DFT results

Within DFT-PBE, KScHf2O6 (Amm2) is found to have a theoretical lowest direct bandgap of 3.715 eV. When PdSe (P42/mbc) is measured, the volume is 19.50 Å³/atom (153 K, diffraction). Within DFT (r2SCAN), PdSe (P42/mmc) is found to have an average volume per atom of 22 Å³ per atom. Within DFT-PBE, LiCuS (P63/mmc) ((0001) in-plane biaxial strain of +3%) is found to have a theoretical lowest direct bandgap of 0.592 eV. GaAl3O6 (R-3) was studied in DFT (r2SCAN), where its average volume per atom equals 9 Å³ per atom. Within DFT-PBE, VMoTe2 (P-3m1) (remark: doubtful) is found to have a crystallographic density Dx of 7.792 g/cm3, a mean nearest-neighbour (NN) spacing of 2.707 angstrom, an a-axis length of 4.371 angstrom, a lattice parameter c of 5.178 angstrom and an average distance from the Te site to its 6 nearest neighbors of 2.836 angstrom. TaNbV2N4 (Pm) (under uniaxial strain of -0.75% in the [100] direction) was studied in PET-OMat-S (machine-learned potential), where its elastic strain energy equals 1.034 meV atom⁻¹ and its axial stress under uniaxial loading (tensile positive) equals -4.327 GPa. Cd2GaNbO6 (P4/mmm) was studied in DFT-PBE, where its average volume per atom equals 12 Å³ per atom. Within DFT (r2SCAN), TaNb3O8 (Cmmm) (under uniaxial strain of -0.5% in the [001] direction) is found to have an electronic DOS in a window of about ±0.4 eV centered on the Fermi energy of 0.331 states/eV per atom, an elastic strain energy of 0.188 meV atom⁻¹ and an axial stress under uniaxial loading (tensile positive) of -0.863 GPa.